Computed values

SOGGA gives K₂Li₂HfSe₄ [C2/m, no. 12] a mean atomic volume of 23 Å3/atom.

MEAM (force field) predicts that CaMg [Cmmm, no. 65] has a mean atomic volume of 30 Å3/atom.

OFR2 predicts that AlB2P3 [P3m1] (-1.5% uniaxial strain along [0001]) has a mean atomic volume of 14 Å3/atom.

GFN1-xTB (tight binding) predicts that Ge₂Sn [Imm2, no. 44] has a mean atomic volume of 27 Å3/atom.

BEEF-vdW gives LaRu2SiGeN [I4mm] a mean atomic volume of 17 Å3/atom.

LDA gives Ti2Ge [I4/mcm] a mean atomic volume of 15 Å3/atom.

PET-OMat-S (machine-learned potential) predicts that CdB2PbO6 [R-3] (-1.2% biaxial strain in the (10-10) plane) has a mean atomic volume of 12 Å3/atom.

vdW-DF-C09 gives KLiMgTe₂ [Cm, no. 8] a mean atomic volume of 31 Å3/atom.

r²SCAN predicts that AgCuAl2O4 [P-6m2] (-1% biaxial strain in the (0001) plane) has a mean atomic volume of 10 Å3/atom.

PET-OMAD-S (machine-learned potential) gives B₂PN [I4̄2d, no. 122] a mean atomic volume of 9 Å3/atom.

Measurements on VTe2 (C2/m) find a volume of 24.47 Å³/atom (diffraction). LDA predicts that 1T-VTe₂ [P3̄m1, no. 164] (remark: doubtful) has a mean atomic volume of 24 Å3/atom.

r²SCAN gives Pb₃HgSnS₅ [R3m, no. 160] a mean atomic volume of 25 Å3/atom.